Computed values

Ti4CdSnC2 (P-6m2), +2.4% biaxial strain in the (0001) plane | LDA | unit-cell edge length a: 3.151 Å | lattice parameter c: 13.60 Å | calculated density: 6.339 g cm⁻³ | average nearest-neighbor distance: 2.324 Å | shortest center-to-vertex distance in the Sn coordination polyhedron: 2.912 Å | distance from Sn to its farthest first-shell neighbor: 3.151 Å
tetragonal Nd2NiO4 (I4/mmm, No. 139) | PBEsol | E_f: -2.73 eV per atom
HfTi7Si8 (Pm), -1.6% uniaxial strain along [100] | r²SCAN | calculated bandgap energy: 0.00 eV
monoclinic MoCrO3S3 (Pm, No. 6), pressure: 1.5 GPa | PBE+D3(BJ) | cell volume per atom: 18.5 Å³ per atom
GeBiSbTe4, two-dimensional crystal | optB88-vdW (remark: doubtful) | electron affinity: 5.12 eV
fluorite-type NiSi2 | LDA | cell volume per atom: 12.8 Å³ per atom [measured: volume 13.17 Å³/atom (diffraction)]
NaCl-type LaAs | PBE | G_VRH: 40.05 GPa | Young's modulus (Voigt–Reuss–Hill average): 99.85 GPa | second-order elastic constant C11: 150.9 GPa | second-order elastic constant C12: 23.03 GPa | second-order elastic constant C44: 29.01 GPa
trigonal ZrMoN2 (P-3m1, No. 164), uniaxially strained by -1% along [1-100] | LDA | calculated bandgap energy: 0.00 eV
Pb2ZrTiO6 (I4mm) | mBJ | calculated bandgap energy: 2.93 eV
monoclinic HfSiO4 (C2/m, No. 12) | PBEsol | cell volume per atom: 12.0 Å³ per atom [measured: HfSiO4 (I41/amd): volume 10.73 Å³/atom (diffraction)]
GeYSbSe4, two-dimensional crystal, at the lattice parameters of GeBiSbSe4 | PBEsol | ionization potential: 5.88 eV
rock-salt SiC (Fm-3m) | TPSS (remark: doubtful: it includes the strain energy of another functional's geometry) | E_f: 0.33 eV per atom [measured: SiC (phase not stated): formation enthalpy -65.3 kJ/mol (298 K, marked uncertain)]